Computed values

full-Heusler MnCo2Sn, -1.5% strain applied along the [110] axis by OFR2 -> electronic density of states near the Fermi level (within about 0.2 eV) 0.354 states/eV per atom, mean Fermi velocity ⟨v_F⟩ 5.169 10⁵ m/s, degree of spin polarisation around E_F 70.19 %, maximum local spin moment 3.253 Bohr magnetons; vs experiment: unstrained MnCo2Sn (L2_1, Fm-3m): ordered moment 3.6 μB (for Mn)
cubic AuSn in Pm-3m, No. 221 by r²SCAN-L -> electronic density of states near the Fermi level (within about 0.2 eV) 0.433 states/eV per atom, mean Fermi velocity ⟨v_F⟩ 12.16 10⁵ m/s
monoclinic ScInSb2Se2Te4 in Pm, No. 6 by DFT (LDA) -> electronic density of states near the Fermi level (within about 0.2 eV) 0.131 states/eV per atom
monoclinic InAl3N3As in Pm, No. 6, at 16 gigapascals by rMS-RPBEl -> electronic density of states near the Fermi level (within about 0.2 eV) 0.061 states/eV per atom
FeAl in Pm-3m by DFT (LDA) -> electronic density of states near the Fermi level (within about 0.2 eV) 1.158 states/eV per atom, mean Fermi velocity ⟨v_F⟩ 3.074 10⁵ m/s, degree of spin polarisation around E_F -62.12 %, maximum local spin moment 0.691 Bohr magnetons; vs experiment: ordered moment 0 μB (for Fe)
tetragonal MgAgZn2 in I4/mmm, No. 139 by rSCAN -> electronic density of states near the Fermi level (within about 0.2 eV) 0.244 states/eV per atom, mean Fermi velocity ⟨v_F⟩ 10.82 10⁵ m/s
WMnNiAl in F-43m, +1.5% shear strain between [001] and [110] by DFT-PBEsol -> electronic density of states near the Fermi level (within about 0.2 eV) 1.155 states/eV per atom, mean Fermi velocity ⟨v_F⟩ 2.515 10⁵ m/s, strain energy per atom 1.053 meV atom⁻¹, tangential stress 1.798 GPa
monoclinic AlB4N3P2 in Cm, No. 8 by DFT-r2SCAN -> electronic density of states near the Fermi level (within about 0.2 eV) 0.109 states/eV per atom, Hill shear modulus 127.0 GPa, aggregate Young's modulus Y (VRH) 309.5 GPa, Poisson's ratio (Hill) 0.218, aggregate compressional wave velocity V_P 10.45 km s⁻¹, transverse wave speed c_T in a polycrystalline solid 6.270 km s⁻¹